GeSb2Te4 (I-4m2), at 1.5 GPa / r²SCAN / ΔV/V0: -3.076 %
hexagonal diamond silicon (No. 194) / PBE / volume: 20.4 Å^3/atom; vs measured: Si (Fd-3m): volume = 20.02 Å³/atom (diffraction)